Computed values

We ran BLYP on CaY2CrO6 (R-3) (-1% biaxial strain in the (0001) plane) and found that its D(E) averaged from about 0.2 eV below to about 0.2 eV above EF is 0.563 states/eV per atom, its spin polarisation near the Fermi level is 100 % and its largest single-site spin moment (m_max) is 1.875 μB.

When cuprite dicopper oxide (ε_biax = +2.4% in the (111) plane) is calculated with PW91, the average volume per atom is 13 A^3/atom. Measurements on unstrained Cu2O (Pn-3m) find a volume of 12.96 Å³/atom (diffraction).

We ran WC on InAlP2 (P3m1) and found that its calculated minimum direct band gap is 1.468 eV. In experiments on Al0.5In0.5P (alloy, F-43m), the smallest direct gap is 2.69 eV (film, 5 K).

We ran PBEsol on α-gallium(III) nitride (ε_biax = -1% in the (0001) plane) and found that its lowest optical-branch frequency at the BZ center (negative for an imaginary mode) is 135.4 cm⁻¹, its average high-frequency dielectric constant is 5.778 and its long-wavelength index of refraction (isotropic average) is 2.404. Experiment gives unstrained GaN (hexagonal, P63mc) an electronic permittivity of 5.35 (298 K) and a refractive index of 2.33 (at 1240 nm, at 1 eV).

We ran MACE-MPA-0 (machine-learned potential) on PdPtFeMn (Cmmm, No. 65) (remark: without LO-TO splitting) and found that its highest Γ-point phonon frequency is 235 cm⁻¹.

We ran PET-OMat-S (machine-learned potential) on Pt₂GeSi (Pmc2₁, No. 26) (-1.5% [010] uniaxial strain) and found that its strain energy per atom is 1.675 meV per atom and its uniaxial stress σ (positive in tension) is -2.194 GPa.

We ran r2SCAN on TiSmO₂S (P4/mmm, No. 123) and found that its net magnetization is 1.2 μ_B/atom.

When Zn₅Hg₂S₆Te (R3m, No. 160) is calculated with SevenNet-l3i5 (machine-learned potential), the average volume per atom is 23 A^3/atom.